First-principles data

DFT-HSE06 run on Be2PtS3 in P-4m2 finished: computed VBM–CBM gap = 2.1 eV
HSEsol run on magnesium ditelluride (MgTe2) in Pnnm finished: computed VBM–CBM gap = 1.4 eV
DFT-HSE06 run on Ba3LaBi3 in R3c finished: computed VBM–CBM gap = 1.0 eV
r2SCAN+rVV10 run on Rb4O in I4/mmm finished: computed VBM–CBM gap = 0.0 eV
DFT-r2SCAN run on SrGa2P2 in R-3m finished: computed VBM–CBM gap = 0.3 eV
r2SCANh run on La14Ti12O45 in P-3 finished: computed VBM–CBM gap = 3.9 eV
DFT-HSE06 run on gadolinium stannate (Gd2Sn2O7) in Fd-3m finished: computed VBM–CBM gap = 4.5 eV [experiment: band gap 4.9 eV (experimental value quoted from Pei et al.)]
DFT-HSE06 run on ordered Hg0.5Zn0.5BeTe2 in I-4 finished: computed VBM–CBM gap = 2.1 eV
r2SCAN+rVV10 run on Rb2SnTe4 in P21/c finished: computed VBM–CBM gap = 1.4 eV
DD-r2SCANH with spin-orbit coupling run on NaMoSbO4F2 in P-421m finished: computed VBM–CBM gap = 4.5 eV
r2SCAN+U run on Sr2CuTaO6 in I4/m finished: computed VBM–CBM gap = 0.0 eV
DFT-r2SCAN run on ordered K0.5Li0.5O in P4/nmm finished: computed VBM–CBM gap = 2.7 eV
r2SCAN+rVV10 run on HfGeSi in Fdd2 finished: computed VBM–CBM gap = 0.0 eV
DFT-HSE06 run on NaFeS2 in Pna21 finished: computed VBM–CBM gap = 2.5 eV
r2SCAN+rVV10 run on NdBN3H3 in P63/m (remark: 4f levels left out) finished: computed VBM–CBM gap = 2.9 eV
DFT-HSE06 run on SrZn2(AsO4)2 in P21/c finished: computed VBM–CBM gap = 5.1 eV
DFT-r2SCAN run on CaCu2Si2 in I4/mmm finished: computed VBM–CBM gap = 0.0 eV
DFT-HSE06 run on ordered Ga0.5Al1.5O3 in P-1 finished: computed VBM–CBM gap = 5.8 eV [experiment: Ga0.5Al1.5O3 (alloy, R-3c): band gap 7.88 eV (film, XPS energy-loss onset)]
DFT-HSE06 run on Tl2HgS2 in I4/mmm finished: computed VBM–CBM gap = 0.8 eV
DFT-HSE06 run on NaLi2Bi in Fm-3m finished: computed VBM–CBM gap = 0.8 eV
DFT-HSE06 run on Y3InTe6 in Cmc21 finished: computed VBM–CBM gap = 1.4 eV
HSE06+D3 run on Ca2MgH6 in P-3m1 finished: computed VBM–CBM gap = 0.4 eV
DFT-HSE06 run on Sb2Se2S in P63mc finished: computed VBM–CBM gap = 0.3 eV [experiment: Sb2Se2S (alloy, Pnma): band gap 1.25 eV (nanostructure, optical absorption)]
DFT-HSE06 run on perovskite cadmium metastannate finished: computed VBM–CBM gap = 2.6 eV [experiment: band gap 3.0 eV (powder)]